DFT results

## CsKLi2Se4Zr in P2
CAM-B3LYP results
remark: doubtful: it includes the strain energy of another functional's geometry
alloy formation enthalpy from the C222 parent compounds Cs2Li2ZrSe4 and K2Li2ZrSe4: 4.409 meV per atom

## RbBrF2 in R-3m, -1.5% biaxial strain in the (0001) plane
PBEsol results
volume: 26.6 Å³/atom

## AgCl6Cs2Rh in P-3m1, +2% biaxial strain in the (10-10) plane
PBEsol results
remark: without LO-TO splitting
highest-frequency Γ mode without LO–TO splitting: 315 1/cm

## Pt4S2Se5Te in P3m1, +1% biaxial strain in the (0001) plane
TM results
calculated band-gap energy: 0.00 eV

## AgLi2PS4 in I-42m
r2SCAN results
remark: without LO-TO splitting
highest-frequency Γ mode without LO–TO splitting: 526 1/cm

## PSi in R-3m, +1% biaxial strain in the (0001) plane
rev-vdW-DF2 results
calculated band-gap energy: 0.35 eV
experiment: unstrained PSi (Cmc21): band gap = 1.71 eV

## RhTi2 in I4/mmm, -3% uniaxial strain along [001], other dimensions held
WC+SOC results
DOS within ~0.2 eV of EF: 0.501 states/eV per atom
mean magnitude of the group velocity on the Fermi surface: 3.927 10⁵ m/s

## GeKP in P63mc
TASK results
hole eff. mass (directional harmonic avg.): 0.701 m0

## L12 Ni3Sn in Pm-3m
r2SCAN+SOC results
volume: 12.5 Å³/atom
experiment: volume = 13.03 Å³/atom (diffraction)

## GaAl2As3 in Imm2, at 1 GPa
PBEsol results
volume: 22.7 Å³/atom

## InAlN2 in R3m
GW (G₀W₀@HSE06) results
calculated band-gap energy: 2.28 eV
experiment: Al0.5In0.5N (alloy, wurtzite, P63mc): optical gap = 2.56 eV (film, sputtered on sapphire, degenerate n-type 10^20-10^21 cm-3, Burstein-Moss shifted)

## Ca2Pt3Rh in R-3m, +4.5% shear strain between [1-100] and [0001]
WC results
DOS within ~0.2 eV of EF: 0.427 states/eV per atom

## Mg2Zn2S3Te in Amm2
r2SCAN+rVV10 results
volume: 23.1 Å³/atom

## Ni2Si in Fm-3m
r2SCAN results
DOS within ~0.2 eV of EF: 0.664 states/eV per atom
mean magnitude of the group velocity on the Fermi surface: 4.373 10⁵ m/s
Drude ħω_p (rms average over x, y and z): 6.421 eV
orientation-averaged ρλ product: 6.838 10⁻¹⁶ Ω m²
experiment: Ni2Si (Pnma): plasma energy = 2.4 eV (optical)

## Cu4Sb in I4/m
r2SCAN results
E_f: 0.10 eV per atom

## Cu2SrTe2 in I4/mmm
rev-vdW-DF2 results
remark: without LO-TO splitting
highest-frequency Γ mode without LO–TO splitting: 150 1/cm